We ran PBEsol on NaAgTe in Cmme and found that its formation energy is -0.38 eV per atom.
We ran rev-vdW-DF2 on Sc$_2$STe$_2$ in R-3m (biaxial ε$_∥$ = -1.6%, (0001) plane) and found that its DOS within ~0.2 eV of E$_F$ is 0.241 states/eV per atom, its E$_{strain}$ is 3.959 meV atom⁻¹ and its mean in-plane stress (negative in compression) is -1.481 GPa.
When Al$_2$Ga$_2$N$_3$As in P3m1 ([0001] axis strained uniaxially by -2.4%) is calculated with HSE06, the theoretical band-gap energy is 0.00 eV.
We ran HSE06 on a 2D sheet of Hf$_3$TiS$_8$ (both in-plane lattice constants changed by -3%) and found that its theoretical band-gap energy is 1.24 eV.
We ran HSE06@PBE on a 2D sheet of In$_3$GaTe$_4$ (uniaxial strain of +1.5% parallel to the shortest primitive vector, no Poisson relaxation) and found that its theoretical E$_g$^dir is 1.839 eV.
We ran rVV10 on CS$_2$ in P4$_2$/mnm (at 1.5 GPa) and found that its elastic stiffness coefficient c$_{11}$ is 17.43 GPa, its elastic stiffness coefficient c$_{12}$ is 17.45 GPa, its elastic stiffness coefficient c$_{13}$ is 13.99 GPa, its elastic stiffness coefficient c$_{33}$ is 23.99 GPa and its elastic stiffness coefficient c$_{44}$ is 6.10 GPa.
We ran PBEsol on KSe$_3$ in C2 and found that its cell parameter a is 12.59 Å, its b-axis length is 6.279 Å, its lattice parameter c is 6.407 Å, its ρ is 3.621 g cm⁻³, its average nearest-neighbor distance is 2.584 Å and its angle between the a and c axes of the conventional cell is 91.56 °.
We ran WC on BaMn$_2$PSb in I4mm (spin-paired calculation) and found that its DOS within ~0.4 eV of E$_F$ is 1.238 states/eV per atom.
When La4Y2Ge3Se3 in C2/m is calculated with r2SCAN+SOC, the formation energy is -1.65 eV per atom.
We ran LDA on CuH in P63mc (+2.4% biaxial strain in the (0001) plane, other dimensions held) and found that its electron band mass is 0.16 m0.
We ran r2SCAN on Au$_3$Cd$_4$ in Immm and found that its average volume per atom is 19.3 Å³ per atom.
When Hf$_2$V$_2$C$_3$ in C2/m is calculated with r2SCAN, the cell parameter a is 10.69 Å, the b-axis length is 3.150 Å, the lattice parameter c is 5.255 Å, the ρ is 9.745 g cm⁻³, the average nearest-neighbor distance is 2.086 Å and the angle between the a and c axes of the conventional cell is 107.5 °.
We ran LDA on ReNiSn in F-43m (remark: doubtful) and found that its formation energy is 0.63 eV per atom.
We ran PBEsol on Ag$_2$CuAu$_9$ in C2/m (biaxial ε$_∥$ = -0.75%, (100) plane) and found that its DOS within ~0.4 eV of E$_F$ is 0.276 states/eV per atom, its E$_{strain}$ is 1.271 meV atom⁻¹ and its mean in-plane stress (negative in compression) is -1.568 GPa.
We ran MS1 on Mo$_2$STe$_3$ in P-3m1 (P3m1-type order, 14% pairs of dissimilar atoms) (remark: doubtful: it includes the strain energy of another functional's geometry) and found that its formation energy is -0.36 eV per atom.
We ran GW (G₀W₀@PBE) on CrRu$_3$ in Pm-3m ([001] axis strained uniaxially by +2.4%) and found that its theoretical band-gap energy is 0.00 eV.
When C$_2$HgN$_2$Se$_2$ in C2/m is calculated with B1WC, the theoretical E$_g$^dir is 3.116 eV.
When L10 FeNi in P4/mmm is calculated with WC (remark: doubtful: it includes the strain energy of another functional's geometry), the ΔE relative to the CsCl-type structure is -166.1 meV atom⁻¹.
We ran evGW0@r2SCAN on C$_{18}$H$_{10}$S$_4$ in P-1 (at 8 GPa) and found that its theoretical band-gap energy is 1.29 eV.
When Al$_7$P$_6$Sb in Cm is calculated with GW (G₀W₀@HSE06), the theoretical E$_g$^dir is 1.507 eV.
When Cu$_2$C$_2$N$_2$SeS in Pm is calculated with r2SCAN, the electron band mass is 1.77 m0.
When Ca$_6$In$_2$O in Fm-3m is calculated with SevenNet-l3i5 (machine-learned potential), the G$_{VRH}$ is 17.52 GPa, the Young's modulus (Voigt–Reuss–Hill average) is 44.03 GPa, the elastic stiffness coefficient c$_{11}$ is 45.00 GPa, the elastic stiffness coefficient c$_{12}$ is 22.76 GPa, the elastic stiffness coefficient c$_{44}$ is 23.76 GPa and the ν$_{VRH}$ is 0.257.
We ran HSE06 on hexagonal GeSe and found that its theoretical band-gap energy is 0.17 eV. As measured, GeSe (P63mc) has an optical gap of 0.5 eV (nanostructure, doped, 295 K, synchrotron FTIR absorbance).
We ran PBEsol on Fe$_{13}$Ni in Amm2 (biaxial ε$_∥$ = -0.75%, (100) plane) (remark: doubtful) and found that its longest Fe bond length in the first coordination shell is 2.471 Å and its strain component in the direction normal to (100) is 0.310 %.